DFT results

compound	symmetry	system	theory	V/N [Å^3/atom]	experiment
delafossite CuGaO2	R-3m	-	PET-OMAD-S (machine-learned potential)	10.9	volume 11.32 Å³/atom (diffraction)
Nb2Ru3	I4/mmm	-	DFT (PBEsol)	15.3	-
orthorhombic TaNbRh2In	Cmcm	-	optPBE-vdW	17.4	-
In3NAs2	P3m1	+1% biaxial strain in the (10-10) plane	DFT (PBEsol)	23.8	-
cubic SnZn3Te4	P-43m	-	DFT (PBEsol)	31.7	-
tetragonal AgLa2Y	P4/mmm	-	HSEsol	30.2	-
tetragonal ZrMoN	P4/nmm	at a pressure of 12 GPa	hybrid DFT (HSE06)	12.7	-
hexagonal NaAgLiSb	P63mc	-	hybrid DFT (HSE06)	22.2	-